Calculated properties

crystal & space group & observed & functional & remark & result \\
\hline
chiolite Na5Al3F14 & - & volume = 11.63 Å³/atom (diffraction) & r2SCAN0 & - & V/N 11.2 Å³ per atom \\
MnP-type IrSi & Pnma, No. 62 & formation enthalpy = -134 kJ/mol (298 K) & r2SCAN+D4 & - & heat of formation -0.75 eV per atom \\
Ga2SnGeS6 & Fdd2, No. 43 & volume = 23.79 Å³/atom (298 K, diffraction) & vdW-DF3-opt2 & - & V/N 23.6 Å³ per atom \\
zinc-blende BeSe & F-43m & - & HSEsol & - & V/N 16.8 Å³ per atom \\
Pb2VO2(SeO3)2Cl & P21, No. 4 & Pb2VO2(SeO3)2Cl (monoclinic): band gap = 2.41 eV & r2SCAN & - & calculated E_gap 1.61 eV \\
β-MnS & F-43m & ordered moment = 5 μB (β, zinc blende, for Mn) & LDA & - & μ_spin(Mn) 0.17 μB \\
L12 LiAl3 & - & - & BLYP & - & heat of formation -0.17 eV per atom \\
Nd3Ga3Ge2O10S3 & P-62c, No. 190 & - & vdW-DF2 & - & heat of formation -2.28 eV per atom \\
D024 TiPd3 & - & a = 5.48, c = 8.96 Å (D0_24) & PBE & - & c 9.065 Å \\
TiOBr & Pmmn, No. 59 & - & r2SCAN0 & in its own antiferromagnetic order & total magnetic moment per atom 0.00 Bohr magnetons per atom \\
inverse Heusler Fe2CoSi & F-43m, No. 216 & saturation moment per atom = 1.248 μB (inverse Heusler Xa (Hg2CuTi type)) & BLYP & - & total magnetic moment per atom 1.25 Bohr magnetons per atom \\
GaMo4S8 & F-43m, No. 216 & - & r2SCAN-L & - & μ_spin(Mo) 0.17 μB \\
Ca5(BO3)3F & Cm, No. 8 & a = 8.129, b = 16.051, c = 3.539 Å (diffraction structure determination, on the paper's own axes) & r2SCAN+D4 & - & cell parameter a 8.102 Å; unit cell dimension b 15.997 Å; c 3.525 Å; β 100.77 ° \\
HfAu & P4/nmm, No. 129 & - & PBE & - & heat of formation -0.55 eV per atom \\
K2Ca(CO3)2 & R-3m, No. 166 & a = 5.38, c = 18.12 Å (diffraction) & PBE0 & - & cell parameter a 5.380 Å; c 18.441 Å \\
α-Fe2O3 & - & bulk modulus = 202.7 GPa (hematite, polycrystal, 298 K, isothermal, ultrasonic interferometry) & PBE+U & - & bulk modulus B 187 GPa \\
kagome-staircase Ni3V2O8 & - & band gap = 2.29 eV (Kagome staircase, single crystal, 300 K, optical absorption) & HSE06 & - & calculated E_gap 4.04 eV \\
GdRu2 & P63/mmc, No. 194 & saturation moment per atom = 2.1 μB (MgZn2 type, 0 K) & PBE0 & - & total magnetic moment per atom 1.90 Bohr magnetons per atom \\
spinel CoCr2O4 & Fd-3m & - & B3LYP & of the electrons alone, at long wavelengths & refractive index n 2.21; linear birefringence 0.000 \\
LiGaO2 & Pna21 & - & optB86b-vdW & - & bulk modulus B 91 GPa \\
La2O2Te & I4/mmm, No. 139 & - & vdW-DF-cx & - & heat of formation -3.11 eV per atom \\
Ru2VGe & Fm-3m & - & r2SCAN+rVV10 & - & heat of formation -0.43 eV per atom \\
hcp Tc & P63/mmc & volume = 14.30 Å³/atom (diffraction) & PBE+D3 & - & V/N 14.1 Å³ per atom \\
chalcopyrite ZnSnP2 & I-42d & band gap = 1.45 eV (298 K) & PBE0 & - & calculated minimum direct energy gap 2.32 eV \\
orthorhombic PdSe2 & Pbca & a = 5.741, b = 5.866, c = 7.691 Å (powder, on the paper's own axes) & LAK & - & cell parameter a 5.858 Å; unit cell dimension b 5.993 Å; c 8.622 Å \\
C15 LuRh2 & Fd-3m & volume = 17.04 Å³/atom (diffraction) & r2SCANh & - & V/N 16.9 Å³ per atom \\
La3Ni & Pnma, No. 62 & formation enthalpy = -52.1 kJ/mol & BEEF-vdW & - & heat of formation -0.20 eV per atom \\
beryllonite (NaBePO4) & - & - & PBE+D3 & - & static dielectric constant ε_0 6.5 \\
LiV3O8 & P21/m & - & PBE0 & without LO-TO splitting & highest Γ-point phonon frequency 1117 cm^-1 \\
CeB4 & P4/mbm, No. 127 & - & AM05 & - & μ_spin(Ce) 0.00 μB \\
LaB6 & Pm-3m, No. 221 & bulk modulus = 173 GPa (CaB6 type) & optB88-vdW & - & bulk modulus B 175 GPa \\
YMnO3 & P63cm & optical gap = 1.35 eV (powder, absorption edge) & HSEsol & - & calculated E_gap 2.62 eV \\